Simulation summary

When Sr2NI (R-3m) is calculated with HSE06+D3, the volume is 25.5 Å³/atom. Measurements on Sr2NI (R-3m) find a volume of 26.69 Å³/atom (150 K, diffraction).
We ran r2SCAN+rVV10 on TaInTl2S4 (I-42m) and found that its volume is 27.6 Å³/atom.
When LaBaNaI6 (P3) is calculated with r2SCAN+rVV10, the volume is 38.0 Å³/atom.
We ran r2SCAN+rVV10 on Pt2Cs3Ge2Br (F-43m) and found that its volume is 50.7 Å³/atom.
We ran DFT-r2SCAN on Sr2MgB2O6 (R-3m) and found that its volume is 11.3 Å³/atom. In the lab, Sr2MgB2O6 (C2/m) shows a volume of 11.35 Å³/atom (113 K, diffraction).
When Cu4Te3Se (Pmm2) is calculated with r2SCAN+rVV10, the volume is 21.6 Å³/atom.
We ran r2SCAN+rVV10 on pilsenite (Bi4Te3) (R-3m) and found that its volume is 34.6 Å³/atom. In the lab, it shows a volume of 34.22 Å³/atom (diffraction).
We ran r2SCAN+U on K3CoO4 (I-43m) and found that its volume is 17.0 Å³/atom.
We ran DFT-r2SCAN on Sc2CO (P63/mmc) and found that its volume is 12.2 Å³/atom.
When AgBrCl (C2/m) is calculated with r2SCAN+rVV10, the volume is 26.8 Å³/atom.
We ran DFT-r2SCAN on NaBa3SbO6 (R-3c) and found that its volume is 16.6 Å³/atom.
We ran DFT-r2SCAN on Mg3B4 (Immm) and found that its volume is 11.1 Å³/atom.
When AlMgThH (P-6m2) is calculated with DFT-r2SCAN, the volume is 19.0 Å³/atom.
When Sn4CdTe5 (I4/m) is calculated with DFT-r2SCAN, the volume is 31.4 Å³/atom.
When ZnCaSi (P-6m2) is calculated with DFT-r2SCAN, the volume is 21.4 Å³/atom.
When Zn3O4H2 (P-3m1) is calculated with DFT-r2SCAN, the volume is 10.2 Å³/atom.